First-principles data

formula & space group & system & theory & calculated min. direct gap [eV] & lab value \\
\hline
demicheleite-(Cl) (BiSCl) & Pnma & - & PBEsol+D3(BJ) & 1.805 & band gap = 1.89 eV (SbSI type) \\
Ga2AlBN4 & P3m1, no. 156 & - & r²SCAN & 3.483 & - \\
hafnium germanate (HfGeO4) & Cmmm, no. 65 & in the unit cell of TiGeO4 & HSE06 & 3.646 & - \\
stannite-type CuZn2GaS4 & - & uniaxial [001] strain of +2%, laterally clamped & PBE+D3(BJ) & 1.261 & - \\
TiSiC2 & P3m1, no. 156 & -2% [0001] uniaxial strain & GW (G0W0@PBE) & 1.796 & - \\
Al8P3As5 & Amm2, no. 38 & in the unit cell of Ga8P3As5 & SCAN & 1.726 & - \\
CdZnTe2 & R3m, no. 160 & [1-100], [0001] shear strain component = +3.6% & PBE & 0.565 & - \\
Ga2AlPAs2 & P3m1, no. 156 & - & GW (G0W0@PBE) & 1.504 & - \\
ZnSiN2 & R-3m & - & LDA & 2.580 & - \\
lithium hexafluorostannate (Li2SnF6) & P-31m, no. 162 & - & HSE06 & 7.385 & - \\
HfSi3O8 & P3, no. 143 & - & HSE06@PBE & 6.769 & - \\
Ga5AlP6 & P3m1, no. 156 & - & LDA & 1.413 & - \\
cubic barium zirconium oxide & - & - & HSE06@PBE & 5.248 & smallest direct gap = 5.3 eV (cubic perovskite, Gamma-Gamma) \\
KBiHf2O6 & Amm2, no. 38 & - & PBEsol & 3.936 & - \\
GeTiO4 & F-43m, no. 216 & - & HSE06 & 6.011 & - \\
Ca2SeSO6 & Pmn2_1, no. 31 & ε_biax = +3.6% in the (001) plane, all other strains zero & MS2 & 4.724 & - \\
GeSi2O6 & C2, no. 5 & in the unit cell of SnSi2O6 & r2SCAN+D3(BJ) & 5.461 & - \\
Hf3ZrSe4Te4 & - & free-standing 2D crystal, in-plane strain: +3%, biaxial & HSE06 & 0.744 & - \\
HfZr3S8 & I-42m, no. 121 & - & HSE06@PBE & 2.203 & - \\
Y2BiSbO7 & Imma, no. 74 & - & HSE06 & 4.001 & - \\
SnMgO2 & P4mm, no. 99 & under 6 GPa & PBE0@PBE & 3.367 & - \\
zincblende aluminum monophosphide & F-43m, no. 216 & -1% (110) biaxial strain & GW (G0W0@PBE) & 3.995 & unstrained AlP (F-43m): smallest direct gap = 3.6 eV (298 K, at zone centre) \\
HfSnS4 & P3m1 & +2% biaxial strain in the (0001) plane, other dimensions held & PBE0 & 3.302 & - \\
Na3LiGe4 & Pnma, no. 62 & - & PBEsol & 0.967 & - \\
Na2CO3 & C2/m & - & RPBE & 3.882 & - \\
Si3Ge3N8 & Pm, no. 6 & ε_biax = +1% in the (001) plane, all other strains zero & LDA & 3.143 & - \\
B4AlNP4 & R3m, no. 160 & - & BLYP & 2.281 & - \\
SnGeO4 & P321, no. 150 & under 0.5 GPa & PBEsol+D3 & 2.388 & - \\
2H-stannic sulfide & - & -1.2% (0001) biaxial strain & HSE06 & 2.736 & unstrained SnS2 (P-3m1): smallest direct gap = 2.88 eV (optical measurement) \\
Li2NbTaO6 & R3, no. 146 & - & HSE06@PBE & 6.071 & - \\
orthorhombic MgSiN2 & Pna21 & -2% uniaxial strain along [100] & HSE06@PBE & 5.872 & MgSiN2 (Pna21): smallest direct gap = 6.35 eV (film, optical transmittance) \\
cubic boron nitride & - & under 4.5 GPa & PBE0 & 11.36 & BN (hexagonal (h-BN), P63/mmc): smallest direct gap = 6.4 eV (film, 300 K, photocurrent spectroscopy) \\